Simulation summary

Ta4Cr2C3 (P3m1) by PET-OMat-S (machine-learned potential) -> atomic volume 12.6 Å^3/atom
YBa₂Ag₃O₆ (P4/mmm), under 16 GPa by DFT-r2SCAN -> atomic volume 14.9 Å^3/atom
Ge2S3Se (Cm) by MACE-MPA-0+D3(BJ) (machine-learned potential) -> atomic volume 26.1 Å^3/atom
Ga₅NAs₃Sb (R3m) by PET-OMat-S (machine-learned potential) -> atomic volume 22.5 Å^3/atom
NbNi₄Al (F4̄3m) by MS-PBEl -> atomic volume 12.1 Å^3/atom
Sn₅Se₇ (C2/m) by DFT-r2SCAN -> atomic volume 27.7 Å^3/atom
Cs2TlAs (Amm2) by CAM-B3LYP -> atomic volume 45.6 Å^3/atom
CaMn₂C₂ (Fddd), antiferromagnetic order between adjacent (010) planes by DFT-PBEsol -> atomic volume 11.3 Å^3/atom
Ti₃Sn (Cmcm), (001) plane strained biaxially by -4.5% by OFR2 -> atomic volume 16.4 Å^3/atom
InGa₄P₂As₃ (Imm2), ε_[010] = -3%, uniaxial by DFT-PBEsol -> atomic volume 22.2 Å^3/atom
MoReS₄ (P6̄m2), under 1 GPa by rev-vdW-DF2 -> atomic volume 17.3 Å^3/atom
In₂BSbAs₂ (Imm2) by DFT-PBEsol -> atomic volume 24.6 Å^3/atom
cubic titanium trialuminide, ε_[110] = -1%, uniaxial by DFT-HSE06 -> atomic volume 15.4 Å^3/atom
Ta₅Cr₄Ni (P4/mmm) by DFT-r2SCAN -> atomic volume 14.6 Å^3/atom
C10H8As3O6V (C2) by r2SCAN+D3(BJ)-ATM -> atomic volume 13.1 Å^3/atom
sodium iron trifluoride (Cmcm), ε_[010] = -2%, uniaxial by SevenNet-0 (machine-learned potential) -> atomic volume 12.3 Å^3/atom; vs experiment: unstrained NaFeF3 (Cmcm): volume 11.95 Å³/atom (300 K, diffraction)
PtBr2 (Pa-3) by DFT (LDA) -> atomic volume 21.3 Å^3/atom
GaAl2P3 (Cc), -2% uniaxial strain along [100] by DFT-PBEsol -> atomic volume 20.2 Å^3/atom
ZnSnSeTe (I4̄m2) by DFT-PBEsol -> atomic volume 24.8 Å^3/atom
CaLaSe₂ (P4/mmm), (001) plane strained biaxially by -0.75% by DFT-HSE06 -> atomic volume 26.9 Å^3/atom
C₇H₄I₂Se (P2₁/m) by r2SCAN+D3(BJ)-ATM -> atomic volume 15.9 Å^3/atom
Co2InAg3Au4 (Amm2) by DFT-r2SCAN (remark: not the ground state) -> atomic volume 16.7 Å^3/atom
Heusler TiRu2Al (Fm-3m) by MACE-MPA-0 (machine-learned potential) -> atomic volume 14.3 Å^3/atom
RbCsO₆ (Cmmm) by MACE-MPA-0 (machine-learned potential) (remark: doubtful: it relaxed to a cell whose proportions differ from the given one's by over 8%) -> atomic volume 21.2 Å^3/atom
RuRh2In3 (I4/mmm), I4/mmm order with 56% unlike pairs by DFT-PBEsol -> atomic volume 16.2 Å^3/atom
In (Im-3m) by DFT (LDA) -> atomic volume 25.2 Å^3/atom; vs experiment: In (I4/mmm): volume 26.14 Å³/atom (diffraction)
Ba₂Fe₃O₅ (Immm) by DFT-PBEsol -> atomic volume 13.5 Å^3/atom
C₂H₈AtN (C2/m) by rVV10 -> atomic volume 11.6 Å^3/atom
Fe4Pt3Ni (Pmmm) by DFT-r2SCAN -> atomic volume 13.3 Å^3/atom
C₇H₇ClN₂S (P1̄), under 2 GPa by rVV10 -> atomic volume 10.1 Å^3/atom; vs experiment: C7H7ClN2S (P-1) at ambient pressure: volume 11.51 Å³/atom (100 K, diffraction)
LiOsSb₂O₆ (R3) by SevenNet-0 (machine-learned potential) -> atomic volume 13.4 Å^3/atom
CrPt (P4/mmm), ε_[001] = -3%, uniaxial by mBEEF -> atomic volume 13.7 Å^3/atom